We ran r2SCAN on PbAl2 in Fm-3m, No. 225 and found that its cell volume per atom is 27 Å³ per atom.
We ran WC on Al2GaPAs2 in P3m1, No. 156 (ε_biax = -1% in the (0001) plane) and found that its cell volume per atom is 22 Å³ per atom.
When NbTaTi2N4 in Pmm2, No. 25 is calculated with SevenNet-0 (machine-learned potential), the cell volume per atom is 10 Å³ per atom.
We ran PBE on PbHfBa2O6 in P4/mmm, No. 123 and found that its cell volume per atom is 15 Å³ per atom.
We ran PBEsol on Bi2FeAlO6 in R3 (+1% biaxial strain in the (0001) plane) (remark: not the ground state) and found that its cell volume per atom is 12 Å³ per atom.
We ran LDA on IrCu3 in Cmmm and found that its cell volume per atom is 12 Å³ per atom.
We ran PBE on Nb4Ta3ZrN8 in P3m1, No. 156 (P = 12 GPa) and found that its cell volume per atom is 10 Å³ per atom.
We ran MACE-MPA-0 (machine-learned potential) on Ir2TiHfSi4 in Pm, No. 6 (P = 4.5 GPa) (remark: doubtful: it relaxed to a cell whose proportions differ from the given one's by over 8%) and found that its cell volume per atom is 14 Å³ per atom.
We ran PBE+D3(BJ) on ordered W0.5Mo0.5Se2 in P2_1/m, No. 11 and found that its cell volume per atom is 20 Å³ per atom.
When 1T-VCl2 in P-3m1 is calculated with PBE+D3(BJ) (remark: not the ground state), the cell volume per atom is 21 Å³ per atom.
When ordered Sn0.5Si0.5C in P6_3mc, No. 186 is calculated with r2SCAN, the cell volume per atom is 13 Å³ per atom.
When dhcp Cu is calculated with MACE-MPA-0 (machine-learned potential), the cell volume per atom is 12 Å³ per atom. As measured, Cu (Fm-3m) has a volume of 11.50 Å³/atom (diffraction).